First-principles data

1. GaAlP2 [P3m1, No. 156], (11-20) facet, 3.8 Å film: HSE06@PBE conduction band minimum below the vacuum level 3.5 eV
2. Mg2Sn, (111) film, about 12 Å thick: GGA-PBE conduction band minimum below the vacuum level 3.2 eV
3. Sc3GaN4 [I4/mmm, No. 139], (100) facet, 6.7 Å film: HSE conduction band minimum below the vacuum level 2.3 eV
4. W2Te3S, sheet: GGA-PBEsol (remark: doubtful) conduction band minimum below the vacuum level 4.0 eV
5. PbSiCTe [R3m, No. 160], sheet, 2 layers: RPBE (remark: doubtful) conduction band minimum below the vacuum level 3.7 eV
6. InSb, (110) film, about 9 Å thick: GGA-PBEsol conduction band minimum below the vacuum level 3.9 eV
7. SiGe [Ama2, No. 40], (010) facet, 11.1 Å film, hydrogen-capped: PBE0@PBE conduction band minimum below the vacuum level 3.1 eV
8. diamond cubic Si, (111) facet, 15.7 Å film, hydrogen-capped: PBE0@PBE conduction band minimum below the vacuum level 3.3 eV
9. InGa2Al3Sb6 [C2, No. 5], (100) facet, 13.3 Å film: LDA conduction band minimum below the vacuum level 4.2 eV
10. Sn3PtS2Se6, sheet: r²SCAN (remark: doubtful) conduction band minimum below the vacuum level 4.9 eV
11. HfO2 [P42/nmc], (100) surface, 10.8 Å film: GGA-PBEsol (remark: doubtful: the cells may differ in a second way, such as a distortion that only some of them made, so their differences needn't come from the stated change) conduction band minimum below the vacuum level 2.0 eV; vs experiment: HfO2 (phase not stated): electron affinity 2.5 eV
12. 3R-ZrCl2, sheet, 2 layers: LDA conduction band minimum below the vacuum level 3.3 eV
13. CdSn2Te3 [P-3m1, No. 164], (10-10) facet, 7.8 Å film: GGA-PBE conduction band minimum below the vacuum level 4.1 eV
14. Ge5Si2C [P3m1, No. 156], (11-20) facet, 9.4 Å film: r²SCAN conduction band minimum below the vacuum level 4.5 eV
15. Si2CN4 [Aea2, No. 41], (100) facet, 11.1 Å film: PBE0@PBE conduction band minimum below the vacuum level 2.0 eV
16. beta-Ge3N4 [P6_3/m, No. 176], (0001) facet, 4.7 Å film: GGA-PBE conduction band minimum below the vacuum level 5.7 eV
17. KLaC2O6 [Cm], (010) surface, 5.2 Å film: GGA-PBEsol conduction band minimum below the vacuum level 2.1 eV
18. rocksalt MgSe, (110) facet, 7.8 Å film: LAK conduction band minimum below the vacuum level 3.5 eV
19. rock-salt PbTe [Fm-3m], (110) surface, 11.5 Å film: r²SCAN conduction band minimum below the vacuum level 4.2 eV; vs experiment: PbTe (Fm-3m): electron affinity 4.6 eV (photoemission)
20. MgZnO2 [P3m1, No. 156], (11-20) facet, 8.2 Å film: PBEsol+D3 conduction band minimum below the vacuum level 3.4 eV
21. HgGeSb2 [R3m, No. 160], (11-20) facet, 4.5 Å film: r²SCAN conduction band minimum below the vacuum level 4.4 eV
22. ilmenite NaBiO3 [R-3, No. 148], (11-20) facet, 5.6 Å film: r2SCAN+rVV10 conduction band minimum below the vacuum level 5.4 eV
23. Zn2AsBr [R3m, No. 160], (11-20) facet, 8.1 Å film: HSE conduction band minimum below the vacuum level 3.6 eV
24. Sb2Se3 [Pnma, No. 62], sheet, 1 layer: RPBE+D3 conduction band minimum below the vacuum level 4.0 eV; vs experiment: Sb2Se3 (Pnma): electron affinity 4.15 eV